First-principles data

Experimentally, CaFeOS (P63mc) has a band gap of 1.43 eV (polar hexagonal layered, CaZnOS type, powder, diffuse reflectance UV-visible spectroscopy). GW (G0W0 from r2SCAN) gives CaFeOS (#186) a computed minimum direct band gap of 1.50 eV, a computed E_g (with SOC) of 1.42 eV, a quasi-particle pole strength at the valence band top of 0.65 and a Z factor at the conduction band edge of 0.67. r²SCAN predicts that La4Rh2Au5 (#10) has a C46 of 3.1 GPa. r²SCAN gives Mo5Fe (Cmmm) a net magnetic moment μ of 0.00 Bohr magnetons per atom. r²SCAN gives Ta2Ni7 (C2/m) an optical absorption per unit volume of a small spherical particle in water between 400 and 700 nm of 11 μm²/μm³ and an optical absorption per unit volume of a small spherical particle in water between 700 and 1350 nm of 3.5 μm²/μm³. r2SCAN+rVV10 predicts that tetragonal CsPb2Cl5 (I4/mcm) has a B/G ratio of 1.68, a longitudinal speed of sound of 2.70 km s⁻¹, a sound velocity v_T (shear mode) of 1.56 km s⁻¹, an average sound velocity of 1.73 km s⁻¹, a T_D of 166 K and a minimum lattice contribution to the thermal conductivity of 0.34 W/mK. r²SCAN gives TaW3Mo4 (#71) an average atomic basin volume of tantalum from Bader analysis of 14.6 Å^3, an average atomic basin volume of tungsten from Bader analysis of 17.0 Å^3 and an average atomic basin volume of molybdenum from Bader analysis of 15.6 Å^3. r²SCAN gives Th3Pt4Al4 (#71) a ρλ along the worst axis of 21.9 ×10⁻¹⁶ Ω m². r²SCAN predicts that Ba2Ga3Al4Sn (#115) has a computed band gap of 0.00 eV. r2SCAN+rVV10 gives CsBePuS3 (#11) an abs(m_spin) on Pu (SOC) of 4.53 μ_B and a net spin magnetisation including spin-orbit coupling of 4.85 μB per formula unit. r2SCAN+rVV10 gives Na2Cr2VTe6 (C2/m) a per-atom electron population of the occupied Te(5p) states of 4.6 and an occupied Te 5p band centre relative to E_F of -2.48 eV. r²SCAN gives MgZr2Ni (#99) an imaginary dielectric function ε_2 (interband only) at 3 eV of 15 and an imaginary dielectric function ε_2 (interband only) at 5 eV of 6.2. r2SCAN+rVV10 shifted to the HSE06 gap gives AgAlBr4 (#112) a photon energy hν at the 1 per micron onset of direct absorption of 4.59 eV, a computed absorption onset energy minus bandgap of 0.22 eV, a photon energy hν at the 10 per micron onset of direct absorption of 5.56 eV, a direct absorption coefficient at 589 nm of 0.00 per μm and a maximum theoretical PV efficiency for a 0.5-micrometer-thick absorber (direct absorption only) of 0.0 %. r2SCAN+rVV10 predicts that GdI4 (#12) has a hole DOS effective mass of 5.4 mₑ, an effective DOS N_v (T = 300 K) of 3.2e+20 per cm³ and a separation of the two highest valence bands in the VBM spin channel of 0.09 eV. r²SCAN gives CaLaMg2 (#123) a m(La) of 0.16 μ_B. r²SCAN predicts that Zr2Ir6B (#225) has a DOS(E_F) of 0.36 per eV per atom. r2SCAN+rVV10 predicts that ErSeI (Pmmn) has an average atomic basin volume of erbium from Bader analysis of 15.7 Å^3, an average atomic basin volume of selenium from Bader analysis of 36.0 Å^3 and an average atomic basin volume of iodine from Bader analysis of 50.3 Å^3. r²SCAN predicts that Ta6Mo5Ga (Immm) has a per-atom electron population of the occupied Ga(4p) states of 2.5 and an occupied Ga 4p band centre relative to E_F of -3.24 eV. r2SCAN+rVV10 gives Ba2MgIn2As4 (#12) a computed minimum direct band gap of 0.87 eV. r²SCAN gives Sr2Pd6As3 (P-62m) a C11 of 151 GPa, a C12 of 78.9 GPa, a C13 of 70.1 GPa, a C33 of 157 GPa and a C44 of 38.9 GPa. r²SCAN predicts that CaPtSi3 (I4mm) has a hyperbolic spectral bandwidth Δ(ħω) of 0.00 eV and a mean ε2 over 800–2500 nm (interband only, no Drude term) of 39. r²SCAN gives rhombohedral Y2Fe17 (#166) a plasma frequency of 3.29 eV, a Fermi velocity v_F (rms) of 3.33 ×10⁵ m/s, a resistivity–mean free path product (ρλ) of 21.7 ×10⁻¹⁶ Ω m², a plasma frequency along the direction where it is lowest of 3.26 eV, a largest principal value of ω_p of 3.33 eV and a product of resistivity and electron mean free path along the most favourable axis of 19.1 ×10⁻¹⁶ Ω m². r²SCAN predicts that Zr2Ni3Al (#194) has a G-modulus of 74.3 GPa, a Young's modulus E of 193 GPa, a Poisson's ratio (μ) of 0.30, a ρ of 7.36 g/cm³, a bulk modulus B of 159 GPa and an elastic anisotropy (universal index) of 0.70. r2SCAN+rVV10 shifted to the HSE06 gap gives C15H13ClN4O4 (P-1) a refractive index at 589 nm in a direction 42° from the a axis of 1.54, a n (λ = 589 nm, E at 22° to c) of 1.88 and a refractive index at 589 nm in a direction 24° from the b axis of 2.10. r2SCAN+rVV10 predicts that BaSnAs2 (#140) has a formation energy per atom of -0.80 eV atom⁻¹. r²SCAN gives Sc4AuC2Bi (P-6m2) a G-modulus of 52.5 GPa, a Young's modulus E of 135 GPa, a Poisson's ratio (μ) of 0.28, a ρ of 7.11 g/cm³, a bulk modulus B of 102 GPa and an elastic anisotropy (universal index) of 0.08. r2SCAN+U shifted to the HSE06 gap gives CsCrF4 (P-62m) a RI at 589 nm (polarization ⊥ c) of 1.53 and a real part of the refractive index for E ∥ c at 589 nm of 1.52. HSE06 predicts that CsRb2NbTe4 (#121) has a computed minimum direct band gap of 1.74 eV, a computed E_g (with SOC) of 1.61 eV and a computed lowest direct bandgap including spin-orbit interaction of 1.61 eV. r²SCAN predicts that ScPd5B (#123) has an imaginary dielectric function ε_2 (interband only) at 0.5 eV of 20, an imaginary dielectric function ε_2 (interband only) at 0.75 eV of 20, an imaginary dielectric function ε_2 (interband only) at 1 eV of 23, an imaginary dielectric function ε_2 (interband only) at 1.25 eV of 26, an imaginary dielectric function ε_2 (interband only) at 1.5 eV of 20 and an imaginary dielectric function ε_2 (interband only) at 2 eV of 18. r2SCAN+rVV10 predicts that ZnIn2Se4 (#227) has a formation energy per atom of -0.71 eV atom⁻¹. r2SCAN+rVV10 predicts that C12H16Cl2O2 (#14) has an absolute value of the nuclear quadrupole coupling constant of chlorine of 65.3 MHz and a highest Cl NQR frequency of 32.6 MHz. r2SCAN+U shifted to the HSE06 gap gives AcCrGeO6 (#163) a refractive index in the long-wavelength limit of 2.23, an ε_inf of 4.97, a real part of the complex refractive index at 589 nm of 2.43, a long-wavelength birefringence of 0.022, a Δn(589 nm) of 0.041 and a photon energy hν at the 1 per micron onset of direct absorption of 2.43 eV. r²SCAN predicts that half-Heusler NbCoSb (F-43m) has a m(Nb) of 0.28 μ_B and a m(Co) of 0.62 μ_B.